Q: What does SevenNet-l3i5 (machine-learned potential) give for YGaN2 (P3m1)?
A: The cell volume per atom is 15.2 Å^3/atom.

Task: estimate the DFT-PBEsol result for ZrPtGe (F-43m) (+2% biaxial strain in the (111) plane).
Answer: cell volume per atom 19.6 Å^3/atom
Measurements on unstrained ZrPtGe (Pnma) find a volume of 16.91 Å³/atom (295 K, diffraction).

Q: What does PET-OMAD-S (machine-learned potential) give for BaAgBi (P63/mmc)?
A: The cell volume per atom is 32.1 Å^3/atom.
Measurements on it find a volume of 32.39 Å³/atom (diffraction).

Task: estimate the r2SCAN+SOC result for TiWRuCu (P4mm).
Answer: cell volume per atom 14.3 Å^3/atom

Q: What does DFT (LDA) give for ScCuAs2 (P4/nmm)?
A: The cell volume per atom is 15.9 Å^3/atom.

Q: What does PET-MAD-S 1.6 (machine-learned potential) give for AlBPSb (P3m1)?
A: The cell volume per atom is 19.5 Å^3/atom.

Q: What does PET-OMAD-S (machine-learned potential) give for Nb2AlC MAX phase (P63/mmc) (at 4 GPa)?
A: The cell volume per atom is 14.0 Å^3/atom.

Task: estimate the DFT-PBEsol result for ordered TaAs0.5P0.5 (Pc).
Answer: cell volume per atom 16.3 Å^3/atom

Task: estimate the DFT (LDA) result for CuCd (P4/mmm).
Answer: cell volume per atom 14.7 Å^3/atom

Q: What does DFT (LDA) give for Cs2GeCl6 (Fm-3m)?
A: The cell volume per atom is 25.6 Å^3/atom.
In experiments on Cs2GeCl6 (Fm-3m), the volume is 29.56 Å³/atom (diffraction).

Q: What does PET-MAD-S 1.6 (machine-learned potential) give for wurtzite AlN (P63mc) (+1% biaxial strain in the (0001) plane)?
A: The cell volume per atom is 10.6 Å^3/atom.
Experimentally, unstrained AlN (P63mc) has a volume of 10.43 Å³/atom (diffraction).

Q: What does PBE+D4 give for NaInO2 (R-3m) (-2.25% uniaxial strain along [0001])?
A: The cell volume per atom is 12.4 Å^3/atom.

Q: What does DFT-PBEsol give for RuRhAl2 (P4/mmm) (2 + 2 superlattice)?
A: The cell volume per atom is 13.1 Å^3/atom.

Task: estimate the PET-OMAD-S (machine-learned potential) result for YAg (Pm-3m).
Answer: cell volume per atom 23.0 Å^3/atom
As measured, it has a volume of 23.52 Å³/atom (diffraction).

Q: What does DFT-PBEsol give for TaMo5Pt2 (P-4m2)?
A: The cell volume per atom is 15.5 Å^3/atom.

Task: estimate the PW91 result for MgLi2 (Fd-3m).
Answer: cell volume per atom 20.0 Å^3/atom

Q: What does DFT-PBEsol give for cristobalite-like BPO4 (-1.5% biaxial strain in the (100) plane)?
A: The cell volume per atom is 10.3 Å^3/atom.
Measurements on unstrained BPO4 (I-4) find a volume of 10.38 Å³/atom (diffraction).

Task: estimate the DFT-r2SCAN result for CaNiF3 (Pm-3m).
Answer: cell volume per atom 13.4 Å^3/atom

Task: estimate the DFT-r2SCAN result for epsilon-TaN (P-62m).
Answer: cell volume per atom 11.4 Å^3/atom
As measured, it has a volume of 11.34 Å³/atom (diffraction).

Task: estimate the DFT-r2SCAN result for CuTaW2 (P4mm).
Answer: cell volume per atom 15.4 Å^3/atom

Q: What does MACE-MPA-0 (machine-learned potential) give for SnSiO4 (Cmmm)?
A: The cell volume per atom is 10.2 Å^3/atom.

Task: estimate the PET-OMAD-S (machine-learned potential) result for perovskite KMgF3 (Pm-3m) (+0.8% biaxial strain in the (001) plane).
Answer: cell volume per atom 12.9 Å^3/atom
As measured, unstrained KMgF3 (Pm-3m) has a volume of 12.70 Å³/atom (diffraction).

Task: estimate the DFT-PBE result for zinc-blende ZnSe.
Answer: cell volume per atom 23.6 Å^3/atom
In experiments on it, the volume is 22.76 Å³/atom (diffraction).

Task: estimate the PET-OMAD-S (machine-learned potential) result for osarsite (OsAsS) (P21/c).
Answer: cell volume per atom 16.2 Å^3/atom